DFT-HSE06 run on Cu2HgSnSe2S2 (Fmm2), +0.8% biaxial strain in the (001) plane finished: calculated energy gap = 0.53 eV
LAK run on Cr3Rh4 (I4/mmm), +3% biaxial strain in the (001) plane, other dimensions held finished: calculated energy gap = 0.00 eV
PBE0-1/3 run on SiSe2 (P21/c) finished: calculated energy gap = 4.50 eV; vs measured: SiSe2 (phase not stated): band gap = 2.4 eV
PBEsol+U+SOC run on tetragonal La3Mg4Y (P4/mmm) finished: calculated energy gap = 0.00 eV
HISS run on monoclinic MnNi2Co3 (C2/m) finished: calculated energy gap = 0.00 eV
DFT-HSE06 run on cubic caesium hexafluorosilicate (Fm-3m) finished: calculated energy gap = 9.09 eV
HSE06+D3(BJ) run on AlSbSe2Te (P3m1) finished: calculated energy gap = 0.00 eV
optPBE-vdW run on orthorhombic Zr3Hf2TiGe2P (Ama2) finished: calculated energy gap = 0.00 eV
DFT-r2SCAN run on Al4SnC2Se (P-6m2), on the lattice of Sc4SnC2Se finished: calculated energy gap = 0.00 eV
SCAN0 run on stannite Cu2CdSnS4 (I-42m), -0.5% uniaxial strain along [110] finished: calculated energy gap = 2.04 eV; vs measured: unstrained Cu2CdSnS4 (tetragonal, I-42m): band gap = 1.4 eV
mTASK run on orthorhombic MgZn5S6 (C222), -3% uniaxial strain along [001] finished: calculated energy gap = 4.28 eV
PBEsol+DMFT run on tetragonal YFe2Ge2 (I4/mmm), +0.75% biaxial strain in the (001) plane finished: calculated energy gap = 0.00 eV; vs measured: unstrained YFe2Ge2 (I4/mmm): band gap = 0 eV (a metal, no gap)
DFT-PBEsol run on trigonal Pb5Se4Te (P-3m1) finished: calculated energy gap = 0.73 eV
r2SCAN+D3(BJ) run on monoclinic C6Br6 (P21/c) finished: calculated energy gap = 2.53 eV
DFT-r2SCAN run on Y4Hf3 (I4/mmm), +1% biaxial strain in the (001) plane finished: calculated energy gap = 0.00 eV
HSE06@PBE run on tetragonal Sn5Ge3O8 (P4mm), +1.2% biaxial strain in the (001) plane finished: calculated energy gap = 1.15 eV
mTASK run on trigonal ZrSnS2Se2 (P-3m1), on the lattice of TiSnS2Se2 finished: calculated energy gap = 1.00 eV
DFT-r2SCAN run on hcp copper, +3% biaxial strain in the (0001) plane finished: calculated energy gap = 0.00 eV; vs measured: unstrained Cu (Fm-3m): band gap = 0 eV (a metal, no gap)
DFT-HSE06 run on orthorhombic IrCuZn6 (Pmm2) finished: calculated energy gap = 0.00 eV
r2SCAN+D3(BJ)-ATM run on C18H16N2O4 (P-1), at 1.5 GPa finished: calculated energy gap = 2.65 eV
DFT-r2SCAN run on Mn6Fe3Co2Ni (Cm), +1.5% biaxial strain in the (001) plane finished: calculated energy gap = 0.00 eV
MVS run on tetragonal cadmium germanium nitride (I-42d) finished: calculated energy gap = 1.59 eV
DFT-HSE06 run on tetragonal TaVP2O10 (P4mm), at 2 GPa finished: calculated energy gap = 2.91 eV
LAK run on K4Au2PBi (Amm2) finished: calculated energy gap = 1.32 eV